DFT results

When NaBaGeTaO6 [F-43m] is calculated with DFT-r2SCAN, the V/N is 11.9 A^3/atom. We ran DFT-r2SCAN on PbTi<sub>9</sub>Si<sub>2</sub>C<sub>6</sub> [P6<sub>3</sub>/mcm] and found that its theoretical density is 5.63 g/cm³, its energy relative to the most stable decomposition products is 24 meV/atom, its cohesive energy per atom is 6.42 eV atom⁻¹ and its total density of states (TDOS) at E<sub>F</sub> is 0.33 per eV per atom. We ran r²SCAN+U on Nb<sub>2</sub>Ni<sub>3</sub>Pb<sub>3</sub>Li<sub>4</sub>O<sub>16</sub> [Cm] and found that its B<sub>0</sub> is 118 GPa. We ran r²SCAN+DMFT at 600 K with a fixed double counting, paramagnetic on Ni<sub>3</sub>Fe [P6<sub>3</sub>/mmc] (double counting: fixed, bands: r2scan, kelvin: 600) and found that its paramagnetic DMFT band gap is 0.0 eV, its largest long-time local moment (z component, paramagnetic DMFT) is 2.49 Bohr magnetons and its largest unscreened (instantaneous) local moment along one axis within DMFT is 2.74 Bohr magnetons. When MoNb<sub>5</sub>Sb<sub>2</sub> [I4/mcm] is calculated with DFT-r2SCAN, the V/N is 18.7 A^3/atom. We ran r²SCAN+rVV10 on t-ZrO<sub>2</sub> (nonmagnetic calculation) and found that its computed smallest direct band-gap energy E<sub>g</sub>,dir is 4.70 eV. Measurements on ZrO2 (tetragonal, P42/nmc) find a smallest direct gap of 5.87 eV (film, nanostructure, 5 nm layers in Al2O3 nanolaminate, Al2O3 absorption subtracted, optical transmission and reflection). We ran r²SCAN+U on RuCo<sub>3</sub>Y<sub>4</sub>O<sub>14</sub> [R-3m] and found that its max. atomic moment is 1.58 Bohr magnetons, its magnetization is 0.00 T and its energy gain of the FM state over the most stable alternative spin configuration is -4 meV per magnetic atom. When YTa3N6 [I4/mmm] is calculated with DFT-r2SCAN, the V/N is 12.8 A^3/atom. We ran DFT-r2SCAN on BaVSe4 [Pc] and found that its theoretical density is 5.33 g/cm³, its energy relative to the most stable decomposition products is 7 meV/atom and its cohesive energy per atom is 4.04 eV atom⁻¹. When LiBO<sub>2</sub> [Pca2<sub>1</sub>] is calculated with DFT-r2SCAN, the formation enthalpy is -2.56 eV atom⁻¹. Experiment gives LiBO2 (P21/c) a formation enthalpy of -246.7 kcal/mol, or -2.674 eV/atom (298 K). We ran DFT-r2SCAN on Fe<sub>8</sub>B<sub>15</sub>C [P1] and found that its formation enthalpy is -0.04 eV atom⁻¹. When Rh<sub>2</sub>FeHf [I4/mmm] is calculated with DFT-r2SCAN, the theoretical density is 12.02 g/cm³, the energy relative to the most stable decomposition products is 108 meV/atom, the cohesive energy per atom is 6.05 eV atom⁻¹ and the total density of states (TDOS) at E<sub>F</sub> is 0.93 per eV per atom. We ran an optimally tuned hybrid with spin-orbit coupling on orthorhombic PbSrO<sub>3</sub> and found that its computed electronic band gap is 1.71 eV. In the lab, it shows a band gap of 1.76 eV (optical). When Cd2BeO3 [Pca21] is calculated with DFT-r2SCAN, the V/N is 11.0 A^3/atom. We ran DFT-r2SCAN on Ga<sub>5</sub>NiCo<sub>4</sub> [P4/m] and found that its max. atomic moment is 0.90 Bohr magnetons, its magnetization is 0.00 T, its magnitude of the spin polarization at the Fermi level is 0.00 % and its energy gain of the FM state over the most stable alternative spin configuration is -15 meV per magnetic atom. We ran r²SCANh on AgTiNS [Pmmn] and found that its computed smallest direct band-gap energy E<sub>g</sub>,dir is 1.27 eV, its computed band gap with SOC is 1.19 eV, its theoretical density is 5.70 g/cm³ and its energy relative to the most stable decomposition products is 12 meV/atom.